rVV10 predicts that Ni2Se in Cmcm has a volume of 16.0 Å³/atom.

PBEsol+D3(BJ) predicts that NaH2N in P-421m (-1.5% biaxial strain in the (001) plane) has a volume of 8.5 Å³/atom. When unstrained NaH2N (Fddd) is measured, the volume is 11.79 Å³/atom (diffraction).

PET-OMat-S (machine-learned potential) gives Mg2ZnY2Mn in I4mm a volume of 22.4 Å³/atom.

MS0 gives MgCO3 in P321 ([0001] axis strained uniaxially by +2%) a volume of 9.5 Å³/atom. As measured, unstrained MgCO3 (R-3c) has a volume of 9.31 Å³/atom (297 K, diffraction).

WC gives SiC in Imm2 (pressurized to 2 GPa) a volume of 11.3 Å³/atom. Experiment gives SiC (R3m) at ambient pressure a volume of 10.35 Å³/atom (diffraction).

DFT (r2SCAN) gives CaIn2As2 in R-3m a volume of 27.0 Å³/atom.

hybrid DFT (HSE06) predicts that Cu4As in I4/m ([110] axis strained uniaxially by -2.4%) has a volume of 12.9 Å³/atom.

PET-OMat-S (machine-learned potential) gives rhombohedral GaLaO3 ([1-100] axis strained uniaxially by +3.6%) a volume of 12.4 Å³/atom. Experimentally, unstrained GaLaO3 (R-3c) has a volume of 11.91 Å³/atom (diffraction).

GFN1-xTB (tight binding) predicts that ordered AlP0.25As0.5Sb0.25 in R3m has a volume of 22.3 Å³/atom.

hybrid DFT (HSE06) gives YRbTe2 in R-3m a volume of 37.5 Å³/atom.

MACE-MPA-0 (machine-learned potential) predicts that Nb5TaS6 in P-31m (+2% equibiaxial strain in (0001)) has a volume of 16.1 Å³/atom.

DFT (r2SCAN) gives B7N5As2 in I-4m2 a volume of 7.8 Å³/atom.

hybrid DFT (HSE06) predicts that Au3NbMg2 in P4/mmm has a volume of 17.5 Å³/atom.

hybrid DFT (HSE06) gives PdB in I4_1/amd a volume of 10.6 Å³/atom.

hybrid DFT (HSE06) predicts that ordered In0.8Al0.2Sb in R3m has a volume of 33.9 Å³/atom.

DFT (LDA) gives TiCu2Al in Fm-3m (+0.8% biaxial strain in the (001) plane) a volume of 12.9 Å³/atom. In experiments on unstrained TiCu2Al (Fm-3m), the volume is 13.66 Å³/atom (diffraction).